Q: What does rVV10 give for monoclinic In₂PbCl₂Br₂ [No. 12] (biaxially strained by +1.2% in the (001) plane)?
A: The cell volume per atom is 33.5 A^3/atom.

Task: estimate the PBEsol result for scheelite-type YVO4 [I41/a] (at 3 GPa).
Answer: cell volume per atom 11.4 A^3/atom
As measured, YVO4 (I41/amd) at ambient pressure has a volume of 13.28 Å³/atom (diffraction).

Task: estimate the rVV10+SOC result for C15 HfMo₂.
Answer: cell volume per atom 18.4 A^3/atom
Experiment gives it a volume of 18.13 Å³/atom (diffraction).

Task: estimate the PET-OMat-S+D3(BJ) (machine-learned potential) result for Hg3ZnS2Se2 [Cmm2] (-1% uniaxial strain along [100]).
Answer: cell volume per atom 25.8 A^3/atom

Task: estimate the r²SCAN result for tetragonal LaW₂SiGeC [No. 99].
Answer: cell volume per atom 16.7 A^3/atom

Task: estimate the PET-MAD-S 1.6 (machine-learned potential) result for tetragonal barium zirconium titanium nitride Ba₂ZrTiN₄ [No. 99].
Answer: cell volume per atom 17.1 A^3/atom

Task: estimate the PET-MAD-S 1.6 (machine-learned potential) result for CaSb4 [P21/c].
Answer: cell volume per atom 36.0 A^3/atom

Task: estimate the r²SCAN result for tetragonal intermetallic Ag₇Ni₂ [No. 139] (starting from the Immm structure).
Answer: cell volume per atom 15.8 A^3/atom